{"compound": "Ta5Al", "space_group": "Cmmm", "method": "r2SCAN+D3(BJ)-ATM", "E_f [eV atom⁻¹]": -0.08}
{"compound": "Hg2GeSiAs4", "space_group": "I-4", "system": "+2% uniaxial strain along [001]", "method": "PBEsol", "E_strained − E_unstrained [meV atom⁻¹]": 1.508, "uniaxial stress σ (positive in tension) [GPa]": 1.010}
{"compound": "CdZnSeTe", "space_group": "#24", "system": "at 2 gigapascals", "method": "DD-r2SCANH", "theoretical minimum direct band gap [eV]": 1.962}
{"compound": "magnesium tungsten oxide (MgWO4)", "space_group": "#14", "method": "LDA", "remark": "doubtful", "harmonic mean of the directional hole effective masses [m0]": 3.188}
{"compound": "Cu3AgGe2S4Te2", "space_group": "#1", "method": "HSE06", "remark": "doubtful: it includes the strain energy of another functional's geometry", "mixing energy relative to Ag2GeS2Te and Cu2GeS2Te in the Imm2 structure [meV atom⁻¹]": 4.358}
{"compound": "CaAg2SiS3Se", "space_group": "#1", "method": "PBEsol", "frequency of the lowest Γ-point optical mode (negative values denote imaginary frequencies) [1/cm]": 40.81}
{"compound": "Zn8S6TeSe", "space_group": "#6", "method": "PBEsol", "bulk modulus K [GPa]": 72}
{"compound": "C54 titanium disilicide", "system": "ε_biax = +1% in the (010) plane", "method": "r2SCAN", "near-Fermi-level density of states (DOS, window half-width ≈ 0.2 eV) [states/eV per atom]": 0.351, "free-carrier plasma energy averaged over all directions [eV]": 5.257, "orientationally averaged ρλ figure of merit [10⁻¹⁶ Ω m²]": 12.27, "E_strained − E_unstrained [meV atom⁻¹]": 4.136, "average of the two in-plane principal stresses (tension taken as positive) [GPa]": 4.500, "experiment": "unstrained TiSi2 (Fddd): plasma energy = 4.2 eV (Drude fit to optical constants)"}
{"compound": "ScTi2Si2", "space_group": "P4/mbm", "method": "r2SCAN", "E_f [eV atom⁻¹]": -0.72}
{"compound": "KAgZnS2", "space_group": "P2/c", "method": "SevenNet-l3i5 (machine-learned potential)", "remark": "without LO-TO splitting", "ω_max(Γ) [1/cm]": 309}
{"compound": "Ga4AsSb3", "space_group": "#115", "system": "fixed Al4AsSb3 cell", "method": "HSE06", "theoretical minimum direct band gap [eV]": 0.568, "experiment": "unstrained GaAs0.25Sb0.75 (alloy, F-43m): band gap = 0.68 eV (polycrystal, 300 K, optical)"}
{"compound": "sodium zinc arsenate (NaZnAsO4)", "space_group": "#82", "method": "PBEsol", "remark": "without LO-TO splitting", "ω_max(Γ) [1/cm]": 808}
{"compound": "Cd3Zn2Se2Te3", "space_group": "#44", "system": "(010) biaxial strain, ε_∥ = +2%, ε_⊥ = 0", "method": "rev-vdW-DF2", "theoretical energy band gap [eV]": 0.31}
{"compound": "NaGaPbO4", "space_group": "#82", "method": "r2SCAN", "harmonic mean of the directional hole effective masses [m0]": 1.134}
{"compound": "Ti3VC2", "space_group": "#166", "system": "fixed Ti3TaC2 cell", "method": "AM05", "near-Fermi-level density of states (DOS, window half-width ≈ 0.4 eV) [states/eV per atom]": 0.724}
{"compound": "Zr3Sc3Ru2Pd4", "space_group": "#139", "system": "ε_biax = +0.8% in the (110) plane", "method": "r2SCAN", "near-Fermi-level density of states (DOS, window half-width ≈ 0.4 eV) [states/eV per atom]": 0.637, "E_strained − E_unstrained [meV atom⁻¹]": 1.903, "average of the two in-plane principal stresses (tension taken as positive) [GPa]": 1.976}